DFT results

In experiments on AsGa (F-43m) at ambient pressure, the volume is 22.59 Å³/atom (diffraction). wurtzite AsGa (P63mc) (at 0.5 GPa) was studied in SevenNet-l3i5 (machine-learned potential), where its V/N equals 24 Å³ per atom. Hf2ZrSnS8 (P2/m) (+1.2% biaxial strain in the (001) plane) was studied in PBE+D3(BJ), where its V/N equals 22 Å³ per atom.